Computed values

| crystal | symmetry | system | method | remark | electron band mass [m_0] | experiment |
|---|---|---|---|---|---|---|
| Bi₂O₂Se | I4/mmm | - | GGA-PBE | - | 0.16 | electron mass 0.17 m_e (tetragonal anti-ThCr2Si2 type, single crystal, in the basal plane, Shubnikov-de Haas) |
| Li₃Cl₂F | I4/mmm | - | PBE+D3(BJ) | - | 0.56 | - |
| Cs₂Pb₂H₃Br₃ | Pmm2 | - | GGA-PBEsol | doubtful | 0.96 | - |
| Zr₄TiO₁₀ | Immm | - | GGA-PBEsol | doubtful | 1.83 | - |
| Sc₅InN₆ | C2/m | - | LDA | doubtful: the k-points may have missed a band edge, or a crossing of bands | 0.34 | - |
| marcasite-type RuP2 | Pnnm | - | GGA-PBEsol | - | 0.66 | - |
| YSc₂In₂N₅ | Cmmm | - | r²SCAN | - | 0.17 | - |
| YAlGa2N4 | I-4 | +0.8% uniaxial strain along [001] | mBJ | - | 0.32 | - |
| W₂Mo₂STe₇ | Pm | +1% strain applied along the [100] axis | rev-vdW-DF2 | - | 0.60 | - |
| Ga5ScN6 | P3m1 | - | LDA | - | 0.20 | - |
| AuBiSbCl | R3m | under 1 GPa pressure | PBE+D3(BJ) | doubtful | 0.26 | - |
| CaPbZrTiO₆ | Pmm2 | - | GGA-PBEsol | doubtful | 0.82 | - |
| h-BN | P6₃/mmc | under 1.5 GPa pressure | GGA-PBE | - | 0.47 | - |
| HfZrNi₂Sn₂ | R3m | [0001] axis strained by +2%, remaining dimensions unchanged | GGA-PBE | - | 0.51 | - |
| Be5S4Se | I-4m2 | - | GGA-PBEsol | doubtful | 0.37 | - |
| AuBiCl₄ | C2/m | - | PBE+rVV10L | - | 0.71 | - |